## ZrAl₄GeS₁₀ [#38]
GLLB-SC results
hole effective mass mh* harmonically averaged over directions: 0.586 mₑ

## InGa5BP7 [R3m]
PET-OMAD-S (machine-learned potential) results
lowest zone-centre optic mode frequency (negative when imaginary): 40.18 cm^-1

## In₃Al₄AsBi₆ [#160], +1.6% uniaxial strain along [0001]
GAM results
total energy per atom referenced to zero strain: 1.485 meV atom⁻¹
uniaxial tensile stress (negative in compression): 0.805 GPa

## Zn₆SSe₂Te₃ [#25]
DFT (r2SCAN) results
static k value: 10

## Ag₂ScO₄ [#88], +1.5% uniaxial strain along [001], other dimensions held
PET-MAD-S 1.6 (machine-learned potential) results
total energy per atom referenced to zero strain: 2.187 meV atom⁻¹
uniaxial tensile stress (negative in compression): 3.937 GPa

## ZnBeTe₂ [#122]
DFT (PBEsol) results
mean atomic volume: 25 Å^3/atom

## MgCu₆Ge [#123]
vdW-DF results
remark: doubtful: it includes the strain energy of another functional's geometry
ΔHf: 0.1 eV per atom

## Nb5Mo3 [P4/mmm], at 20 GPa
SCAN results
optical reflectance for 589 nm light: 60.77 %
real part of the complex refractive index at 589 nm: 3.438
optical extinction coefficient at a wavelength of 589 nm: 3.919
real part of the complex refractive index at 193 nm: 1.104
optical extinction coefficient at a wavelength of 193 nm: 3.407

## Al₆PtCo₅ [#65]
DFT (PBEsol) results
magnetization M: 0.1 μB/atom

## TiCu₂Rb₂S₄ [#132]
DFT (r2SCAN) results
unit cell dimension a: 5.593 Å
cell parameter along the c axis: 13.29 Å
D_calc: 3.789 g/cm3
mean nearest-neighbor separation: 2.558 Å
distance from titanium to the closest atom in its first coordination shell: 2.275 Å
distance from titanium to the furthest atom in its first coordination sphere: 2.275 Å
expt.: a = 5.605, c = 13.154 Å (153 K, X-ray diffraction)

## Nb₃WS₇Te [#6]
rev-vdW-DF2 results
electronic density of states near the Fermi level (within about 0.4 eV): 0.637 states/eV per atom

## Sr₂GeS₃ [#15]
DFT (PBEsol) results
calculated bandgap energy: 2.1 eV

## W3S2Se4 [P3m1], +0.5% uniaxial strain along [11-20]
r²SCAN+D3(BJ) results
mean atomic volume: 20 Å^3/atom

## Zn₂YbP₂ [#164]
MACE-MPA-0 (machine-learned potential) results
bulk modulus K: 78 GPa

## PtRh₆Co [#123]
DFT (r2SCAN) results
mean atomic volume: 14 Å^3/atom

## Ni₇Ir [#225]
DFT (r2SCAN) results
remark: doubtful: it includes the strain energy of another functional's geometry
ΔHf: 0.0 eV per atom

## zinc-blende BeS [#216], +1% biaxial strain in the (001) plane
PBEsol+D3(BJ) results
hole effective mass mh* harmonically averaged over directions: 0.484 mₑ
total energy per atom referenced to zero strain: 1.262 meV atom⁻¹
average in-plane stress (σxx + σyy)/2 (tensile > 0): 1.685 GPa

## Pt₂VSSe₅ [#156]
rev-vdW-DF2 results
electronic density of states near the Fermi level (within about 0.2 eV): 0.436 states/eV per atom
spin polarization P close to the Fermi level: 65.64 %
maximum atom-resolved spin moment: 1.469 μ_B

## rock-salt CoN
rSCAN results
magnetization M: 0.0 μB/atom

## Sr2Fe2CP2 [C2/m]
DFT (PBEsol) results
calculated bandgap energy: 0.0 eV

## TiMoZrHfO₈ [#16]
hybrid DFT (HSE06) results
distance from oxygen to the furthest atom in its first coordination sphere: 2.149 Å

## CaSiF₆ [#148], -1% uniaxial strain along [0001]
vdW-DF2 results
calculated direct gap Eg,dir: 7.196 eV

## Zn3S2Se [P-4m2]
SCAN results
calculated bandgap energy: 2.2 eV

## MgCaRb₂Sb₂ [#115]
optB88-vdW results
remark: without LO-TO splitting
highest phonon wavenumber at q = 0 (without LO–TO splitting): 222 cm^-1

## Li₂CsCl₃ [#115], on the lattice of CsLi2Br3
hybrid DFT (HSE06) results
remark: doubtful
hole effective mass mh* harmonically averaged over directions: 2.983 mₑ

## LaSeO [#64]
DFT (PBEsol) results
absorption edge at α = 10 μm⁻¹: 1.790 eV
optical reflectance for 589 nm light: 30.55 %
real part of the complex refractive index at 589 nm: 3.282
optical extinction coefficient at a wavelength of 589 nm: 0.752
real part of the complex refractive index at 193 nm: 2.463
optical extinction coefficient at a wavelength of 193 nm: 1.587

## MgNa2SnSe4 [I-4]
DFT (r2SCAN) results
elastic stiffness coefficient c13: 24.02 GPa
elastic stiffness coefficient c33: 20.02 GPa
elastic stiffness coefficient c44: 14.15 GPa
Voigt-Reuss-Hill Poisson ratio ν_VRH: 0.360
longitudinal sound velocity vl (polycrystalline): 3.061 km s⁻¹
isotropic aggregate VS: 1.432 km s⁻¹

## ordered PbSe₀.₄Te₀.₆ [#71]
PET-OMat-S (machine-learned potential) results
ΔHf: -0.5 eV per atom

## Ga₂Cr₂Lu [#139]
DFT (PBEsol) results
ΔHf: -0.1 eV per atom

## V2Rh2GaAl [P-6m2]
optPBE-vdW results
calculated bandgap energy: 0.0 eV

## W₃Si₂ [#127], +1% biaxial strain in the (001) plane
r²SCAN+SOC results
mean atomic volume: 14 Å^3/atom

## AgTl₂Sb [#38], at 0.5 GPa
hybrid DFT (HSE06) results
electronic density of states near the Fermi level (within about 0.2 eV): 0.245 states/eV per atom
mean Fermi speed: 9.057 10⁵ m/s